{"formula": "RuCo2NiAl2", "sg": "P3m1", "xc": "LDA", "net magnetization [Bohr magnetons per atom]": 0.17}
{"formula": "TiTe3 (titanium tritelluride)", "sg": "P4/mmm, No. 123", "case": "(110)-plane biaxial strain: +1%", "xc": "SCAN+rVV10", "volume [Å3/atom]": 28.6}
{"formula": "Ag4SeS", "sg": "R-3m, No. 166", "xc": "r²SCAN", "enthalpy of formation [eV per atom]": -0.05}
{"formula": "Y2Si2O7", "sg": "Fd-3m", "case": "-0.5% uniaxial strain along [110]", "xc": "HSE06", "theoretical min. direct gap [eV]": 6.798}
{"formula": "chalcopyrite silver indium telluride", "case": "(100)-plane biaxial strain: +0.5%", "observed": "unstrained AgInTe2 (I-42d): volume = 33.02 Å³/atom (diffraction)", "xc": "HSE06", "volume [Å3/atom]": 34.3}
{"formula": "Ca-Pb-Al compound Ca5Pb4Al", "sg": "P4/mmm, No. 123", "case": "at 0.5 gigapascals", "xc": "r²SCAN", "volume [Å3/atom]": 28.5}
{"formula": "PbCd3SeTe3", "sg": "Pmm2, No. 25", "case": "(001)-plane biaxial strain: +1%", "xc": "HSE06", "remark": "doubtful", "electron effective mass [m_0]": 0.27}
{"formula": "stannite-type Ag2ZnGeSe4", "xc": "HSEsol", "theoretical min. direct gap [eV]": 0.688}